DFT results

CaCu4In intermetallic in #216 by GGA-PBEsol (remark: without LO-TO splitting) -> highest phonon wavenumber at q = 0 (without LO–TO splitting) 257 cm-1
SrSn4Se5 in Immm, -1% uniaxial strain along [010] by r²SCAN (remark: without LO-TO splitting) -> highest phonon wavenumber at q = 0 (without LO–TO splitting) 190 cm-1
SiC in #65 by r²SCAN+D3(BJ) (remark: without LO-TO splitting) -> highest phonon wavenumber at q = 0 (without LO–TO splitting) 1444 cm-1 [measured: SiC (3-layer polytype, F-43m): highest zone-centre phonon 795 cm⁻¹ (Raman)]
gadolinium scandium oxide (GdScO2) in #166, at 4 GPa by MACE-MPA-0 (machine-learned potential) (remark: without LO-TO splitting) -> highest phonon wavenumber at q = 0 (without LO–TO splitting) 582 cm-1
CdYZn4 intermetallic in #191 by HSE (remark: without LO-TO splitting) -> highest phonon wavenumber at q = 0 (without LO–TO splitting) 184 cm-1
LiBO2 in I-42d by GGA-PBEsol (remark: without LO-TO splitting) -> highest phonon wavenumber at q = 0 (without LO–TO splitting) 961 cm-1
scandium yttrium gallium nitride (ScY3Ga2N6) in #156, on the lattice of ScIn3Ga2N6 by r²SCAN (remark: without LO-TO splitting) -> highest phonon wavenumber at q = 0 (without LO–TO splitting) 773 cm-1
Mo2Ir intermetallic in #187 by GGA-PBEsol (remark: without LO-TO splitting) -> highest phonon wavenumber at q = 0 (without LO–TO splitting) 264 cm-1
WGe5C6 in C222, at 3 GPa by PET-OMAD-S (machine-learned potential) (remark: without LO-TO splitting) -> highest phonon wavenumber at q = 0 (without LO–TO splitting) 790 cm-1
NaMg4SbBi2 in #123 by r²SCAN (remark: without LO-TO splitting) -> highest phonon wavenumber at q = 0 (without LO–TO splitting) 269 cm-1
SrPtCuZn in R3m by MACE-MPA-0 (machine-learned potential) (remark: without LO-TO splitting) -> highest phonon wavenumber at q = 0 (without LO–TO splitting) 198 cm-1
NaCaCdBi intermetallic in #216 by GGA-PBEsol (remark: without LO-TO splitting) -> highest phonon wavenumber at q = 0 (without LO–TO splitting) 159 cm-1
TiPd2Cd intermetallic in #123 by PET-OMAD-S (machine-learned potential) (remark: without LO-TO splitting) -> highest phonon wavenumber at q = 0 (without LO–TO splitting) 229 cm-1
Zn2Ge2Bi3As in #5, on the lattice of Zn2Sn2Bi3As by r²SCAN (remark: without LO-TO splitting) -> highest phonon wavenumber at q = 0 (without LO–TO splitting) 199 cm-1
Al3B2As5 in Imm2, -1.5% biaxial strain in the (100) plane by GGA-PBEsol (remark: without LO-TO splitting) -> highest phonon wavenumber at q = 0 (without LO–TO splitting) 631 cm-1
Ga3BP4 in #160 by GFN1-xTB (tight binding) (remark: without LO-TO splitting) -> highest phonon wavenumber at q = 0 (without LO–TO splitting) 624 cm-1
silver actinium lead selenide (AgAcPb2Se4) in #139, on the lattice of NaAcPb2Se4 by GGA-PBEsol (remark: without LO-TO splitting) -> highest phonon wavenumber at q = 0 (without LO–TO splitting) 156 cm-1
CsHTe3 in #4 by r²SCAN (remark: without LO-TO splitting) -> highest phonon wavenumber at q = 0 (without LO–TO splitting) 1830 cm-1
Mg2YFe2 intermetallic in #139 by SevenNet-0 (machine-learned potential) (remark: without LO-TO splitting) -> highest phonon wavenumber at q = 0 (without LO–TO splitting) 288 cm-1
ordered Ba0.5Sr0.5Zn2InGa in #38 by r²SCAN (remark: without LO-TO splitting) -> highest phonon wavenumber at q = 0 (without LO–TO splitting) 184 cm-1
BaB2HfO6 in #148, +1% uniaxial strain along [11-20] by GGA-PBEsol (remark: without LO-TO splitting) -> highest phonon wavenumber at q = 0 (without LO–TO splitting) 1247 cm-1
GaBrI2 in P-1 by rVV10 (remark: without LO-TO splitting) -> highest phonon wavenumber at q = 0 (without LO–TO splitting) 271 cm-1
Hf3C2P in #164 by SevenNet-0 (machine-learned potential) (remark: without LO-TO splitting) -> highest phonon wavenumber at q = 0 (without LO–TO splitting) 551 cm-1
In2Ga4PSb5 in #156, on the lattice of In2Ga4PAs5 by GGA-PBEsol (remark: without LO-TO splitting) -> highest phonon wavenumber at q = 0 (without LO–TO splitting) 407 cm-1
AuAl in P213 by GGA-PBEsol (remark: without LO-TO splitting) -> highest phonon wavenumber at q = 0 (without LO–TO splitting) 271 cm-1
ordered Ti0.5Hf0.5S0.5Se1.5 in #156, at 1.5 GPa by r²SCAN+rVV10 (remark: without LO-TO splitting) -> highest phonon wavenumber at q = 0 (without LO–TO splitting) 329 cm-1
sodium mercury selenide (Na2HgSe2) in #139 by GGA-PBEsol (remark: without LO-TO splitting) -> highest phonon wavenumber at q = 0 (without LO–TO splitting) 257 cm-1
Ir5Co3 intermetallic in #123 by SevenNet-l3i5 (machine-learned potential) (remark: without LO-TO splitting) -> highest phonon wavenumber at q = 0 (without LO–TO splitting) 291 cm-1
Si5C in P3m1 by PET-OMat-S (machine-learned potential) (remark: without LO-TO splitting) -> highest phonon wavenumber at q = 0 (without LO–TO splitting) 724 cm-1
MgCd2S3 in Immm, +1.5% shear strain between [010] and [001] by GGA-PBEsol (remark: without LO-TO splitting) -> highest phonon wavenumber at q = 0 (without LO–TO splitting) 257 cm-1
Zn3Al2S5Se in #146 by r²SCAN (remark: without LO-TO splitting) -> highest phonon wavenumber at q = 0 (without LO–TO splitting) 438 cm-1
ordered K0.2Na0.8Br in #166, on the lattice of KNa4Cl5 by r²SCAN (remark: without LO-TO splitting) -> highest phonon wavenumber at q = 0 (without LO–TO splitting) 241 cm-1